Computed values

| Crystal | Space group | Case | lab value | Theory | Remark | Result |
|---|---|---|---|---|---|---|
| Sc3Ga3Al2N8 | P-4 | neutral Ga-on-Sc antisite (site 2 of 2), relative to the pure elements, supercell of 32 atoms | - | DFT-HSE06 | doubtful: it includes the strain energy of another functional's geometry | formation enthalpy 2.23 eV |
| Y2CuO4 | Cmce | - | - | DFT-PBEsol | - | formation energy -2.77 eV atom⁻¹ |
| Sc2Co2Zn(100) | Immm | 7.9 Å thick | - | MGGAC | - | workfunction 3.99 eV |
| Hf4Fe4Ir2Rh2Al3In | Fmm2 | - | - | PET-OMat-S (machine-learned potential) | - | mean atomic volume 15.0 Å3/atom |
| CuBi | Pmma | ultrathin sheet, number of layers: 2 | - | DFT (LDA) | - | cleaving energy 0.31 J/m² |
| Pb2SnSSe2 | P-3m1 | - | - | r2SCAN+rVV10 | doubtful: the gap is so narrow that the bands may be inverted | direction-averaged hole mass m_h (harmonic mean) 0.095 m_e |
| MgCdO2 | I-42d | neutral Mg vacancy, 32-atom cell | - | r2SCAN-L | - | calculated energy gap between occupied and unoccupied states 0.176 eV |
| CaAl2O4 | P21/m | Ce incorporated on the Ca sublattice, 1 of 4 replaced | - | DFT-HSE06 | - | calculated width of the largest electronic gap close to E_F 3.110 eV; calculated energy gap between occupied and unoccupied states 0.660 eV; cell spin magnetic moment 2 Bohr magnetons; maximum spin magnetic moment on a single atom 1.076 Bohr magnetons |
| anti-K2NiF4-type K4OBr2(100) | - | 7.7 Å thick | - | PBEsol+D3 | - | CBM depth below vacuum 1.20 eV |
| RuAl2 | Fddd | - | band gap 0.3 eV (polycrystal, 95% dense, Arrhenius fit of resistivity above 500 K) | DFT-HSE06 | doubtful: the step to a band edge, which was taken from another method's bands, may not hold here | calculated width of the largest electronic gap close to E_F 0.609 eV; calculated energy gap between occupied and unoccupied states 0.609 eV |
| RhPtPd4 | C2/m | (001) surface, 12.6 Å film | - | TM | doubtful: it includes the strain energy of another functional's geometry | surface energy 2.63 J/m² |
| CsRb2K2LiBi2 | R-3m | - | - | DD-r2SCANH | - | calculated electronic band gap 1.15 eV |
| CaMn6As4 | P-6m2 | neutral Mn vacancy defect (11-fold site), 33 atoms per supercell | - | DFT (LDA) | not the ground state | N(E) within ~0.4 eV of E_F 0.775 states/eV per atom; electron spin polarization in an energy window around E_F -11.76 % |
| Zr5In3 | Cmmm | - | - | DFT (LDA) | doubtful: it includes the strain energy of another functional's geometry | formation energy -0.31 eV atom⁻¹ |
| alpha-SrGeP2O8 | - | neutral H interstitial defect, 48 atoms per supercell | - | DFT (LDA) | - | calculated width of the largest electronic gap close to E_F 2.646 eV; calculated energy gap between occupied and unoccupied states 0.309 eV |
| NiHg4 | Im-3m | neutral N interstitial defect, 25 atoms per supercell | - | DFT-PBEsol | - | N(E) within ~0.4 eV of E_F 0.336 states/eV per atom |
| Ba3Mg4La(110) | P4/mmm | 14.6 Å thick | - | DFT-r2SCAN | - | ⟨d_NN⟩ 3.546 Å; film thickness t from the outermost nuclear positions 12.59 Å; shortest interatomic distance d_min 3.290 Å |
| In2Ga2N3As | R3m | - | - | DFT-r2SCAN | - | N(E) within ~0.2 eV of E_F 0.063 states/eV per atom |
| BaMgAgGe2 | I-4m2 | (100) surface, 9.0 Å film | - | DFT-PBEsol | - | N(E) within ~0.2 eV of E_F 0.452 states/eV per atom |
| Ti3In | Fm-3m | - | - | PBEsol+SOC | - | N(E) within ~0.2 eV of E_F 1.369 states/eV per atom; maximum spin magnetic moment on a single atom 0.868 Bohr magnetons; max. abs. orbital moment on a single atom 0.013 Bohr magnetons |
| SrCaPd2P2 | Pmm2 | - | - | DFT-r2SCAN | - | mean atomic volume 21.0 Å3/atom |
| SrPtAs(100) | I41md | 12.8 Å thick | - | DFT-PBEsol | - | surface energy 0.99 J/m² |
| BaRuZnP | P4/nmm | (100) surface, 4.0 Å film | - | DFT-PBEsol | - | surface energy 1.10 J/m² |
| CoPtF6 | P-31c | neutral Co vacancy, 48-atom cell | - | DFT-HSE06 | - | calculated width of the largest electronic gap close to E_F 2.072 eV; calculated energy gap between occupied and unoccupied states 0.124 eV; cell spin magnetic moment 17 Bohr magnetons; maximum spin magnetic moment on a single atom 3.109 Bohr magnetons |
| Hf2Zr2C | C2/m | - | - | DFT-HSE06 | - | calculated electronic band gap 0.00 eV |
| PtGaAl4 | Fddd | neutral Al-on-Ga antisite, relative to the pure elements, supercell of 24 atoms | - | r2SCAN+SOC | - | formation enthalpy 0.66 eV |
| UPTe | I4/mmm | - | ordered moment 1.44 μB (for U, at liquid helium temperature, by neutron diffraction) | rVV10 | - | N(E) within ~0.4 eV of E_F 1.785 states/eV per atom; electron spin polarization in an energy window around E_F 64.71 %; maximum spin magnetic moment on a single atom 1.415 Bohr magnetons |
| Rb2MoO2S2(001) | C2/c | 12.7 Å thick | - | DFT-HSE06 | - | ⟨d_NN⟩ 2.211 Å; film thickness t from the outermost nuclear positions 11.93 Å; shortest interatomic distance d_min 1.727 Å |
| Mo2C | - | (11-20) slab, ca. 10 Å thick, outermost molybdenum exchanged for titanium | - | DFT-HSE06 | doubtful | workfunction 3.04 eV |
| YbGd2In3 | P-3m1 | - | - | DFT (LDA) | - | magnetic moment per atom 2.37 Bohr magnetons per atom |
| Mn2Fe5Co(100) | I4mm | 5.9 Å thick | - | DFT-HSE06 | - | calculated electronic band gap 0.00 eV |
| CaZn2GaSi | - | (100) film, about 8 Å thick (on the ordered crystal's own axes), with Sr for the outermost Ca | - | DFT-HSE06 | - | workfunction 3.71 eV |